DFT results

Ti₃MoRu₂ (Cmmm) | DFT (PBEsol) | formation energy -0.53 eV/atom
Mo₂Si (I4/mcm), sheared by +3.6% between the [100] and [001] axes | hybrid DFT (HSE06) | mean density of states in a window of roughly ±0.2 eV centred on E_F 0.581 states/eV per atom | E_strain 8.342 meV/atom | τ 5.459 GPa
LiCdAlTe₃ (Cm) | DFT (PBEsol) (remark: doubtful) | directionally averaged hole effective mass (harmonic mean) 0.382 m_e
YNi₃Zn₂ (P6/mmm) | DFT (PBEsol) (remark: without LO-TO splitting) | highest optical phonon frequency at Γ 312 cm-1
AuAlI4 (I-4) | hybrid DFT (HSE06) | formation energy -0.65 eV/atom
zinc hexafluorostannate (ZnSnF₆) (R3̄), +3% biaxial strain parallel to (0001) | DFT (r2SCAN) | theoretical electronic band gap 4.62 eV
TiSn₃S₆Se₂ (R3̄m) | DFT (PBEsol) (remark: without LO-TO splitting) | highest optical phonon frequency at Γ 322 cm-1
Zr₄As₃PTe₂Se₂ (P1) | MACE-MPA-0 (machine-learned potential) | formation energy -0.94 eV/atom
lithium stannate (Li₂SnO₃) (Cmmm), +2.4% [100] uniaxial strain, lateral dimensions fixed | DFT (r2SCAN) | E_strain 5.193 meV/atom | uniaxial stress (tension positive) 6.394 GPa
Be5CdTe6 (P31m) | PET-OMat-S (machine-learned potential) | mean atomic volume 24.6 Å³/atom
Ge₅SSe₃Te (R3m), -1% biaxial strain parallel to (0001) | DFT (PBEsol) (remark: doubtful: it relaxed to a cell whose proportions differ from the given one's by over 8%) | E_strain 1.561 meV/atom | average in-plane stress (σ_xx + σ_yy)/2 (tensile > 0) -1.151 GPa
Zr₃Ir₆FeCo₂ (C2/m) | DFT (PBEsol) (remark: not the ground state) | magnetic moment per atom 0.18 μB per atom
Al3PAs2 (I-4m2), at 3 GPa | hybrid DFT (HSE06) | theoretical electronic band gap 2.07 eV
NiSnTe₂ (R3̄m) | DFT (PBEsol) | lowest optical phonon frequency at Γ (imaginary shown as negative) 74.24 cm-1 | phonon-limited basal-plane resistivity at 300 K 17.23 uOhm cm | ρ_ph(300 K) along c 14.22 uOhm cm | electron-phonon coupling strength λ 0.654 | conduction-electron mean free path at 300 K 5.737 nm
tungsten sulfoselenide (WSeS) (P6̄m2), SL with (m, n) = (2, 2) | rVV10 (remark: doubtful: two programs disagree under rVV10) | lattice thermal conductivity in the c direction at 300 K 1.979 W/mK
strontium telluride (SrTe) (P6₃/mmc) | vdW-DF3-opt1 | theoretical electronic band gap 1.77 eV [lab value: SrTe (Fm-3m): smallest direct gap = 3.6 eV (optical spectroscopy)]